DFT results

| Compound | Symmetry | System | Method | Remark | Result | measured |
|---|---|---|---|---|---|---|
| Co3IrZr2 | R-3m, no. 166 | neutral vacancy on the Zr sublattice, 24 atoms/cell | r2SCAN | - | DOS near EF (about ±0.4 eV) 0.911 states/eV per atom; spin polarisation of the electronic states near the Fermi level -39.59 %; total magnetic moment per cell 15.69 μ_B; maximum spin magnetic moment on a single atom 1.760 μ_B | - |
| (110)-oriented InMgLi2 surface | Fm-3m, no. 225 | 9.4 Å thick | HSE06 | - | work function Φ 3.64 eV | - |
| Pt4ThGe12 | Im-3, no. 204 | neutral vacancy on the Ge sublattice, 34 atoms per supercell, pure elements as reference | PET-OMat-S (machine-learned potential) | - | formation energy E_f 1.81 eV | - |
| In3Au2CoNi4 | Pm, no. 6 | - | HSE06 | - | magnetic moment per atom 0.22 μB per atom | - |
| TiSiC2 | Pmc2_1, no. 26 | substitutional Hf impurity at the Ti site, 1 in every 8 substituted | AM05 | - | calculated largest energy gap near the Fermi level 0.443 eV; calculated energy gap between occupied and unoccupied states 0.443 eV | - |
| scheelite-type WBaO4 | - | substitutional Zr impurity at the W site, 1 in every 8 substituted | HSE06 | - | calculated largest energy gap near the Fermi level 4.349 eV; calculated energy gap between occupied and unoccupied states 0.000 eV; total magnetic moment per cell 2 μ_B; maximum spin magnetic moment on a single atom 0.466 μ_B | - |
| HfTe2 | P-3m1, no. 164 | neutral F interstitial defect, 27-atom supercell at -2.4% equibiaxial strain parallel to (0001), Hf-rich growth conditions | r²SCAN+rVV10 | doubtful: it includes the strain energy of another functional's geometry | formation energy E_f -2.25 eV | - |
| In7Mg2Ba3 | C2/m, no. 12 | neutral vacancy on the In sublattice (7-fold site), 36 atoms per supercell, pure elements as reference | r2SCAN | - | formation energy E_f 1.10 eV | - |
| VHf3O8 | C2/m, no. 12 | substitutional P impurity at the O site (site 3 of 3), 1 in every 32 substituted | r2SCAN | - | calculated largest energy gap near the Fermi level 0.658 eV; calculated energy gap between occupied and unoccupied states 0.658 eV | - |
| Al2CuCoRu2 | P4/mmm, no. 123 | - | LDA | doubtful: it includes the strain energy of another functional's geometry | formation energy per atom -0.24 eV per atom | - |
| rhombohedral Sb2Te3 | - | substitutional Si impurity at the Te site (3-fold site), dopant: Si, 8.33% | M08-SO | doubtful | calculated largest energy gap near the Fermi level 0.417 eV; calculated energy gap between occupied and unoccupied states 0.000 eV | undoped Sb2Te3 (R-3m): band gap 0.28 eV |
| CsCaP | P4/nmm | neutral P vacancy, 48-atom cell | r2SCAN | - | mean radial displacement of the defect's first coordination shell (positive outward) 0.029 angstrom; greatest distance moved by any host atom 0.142 angstrom | - |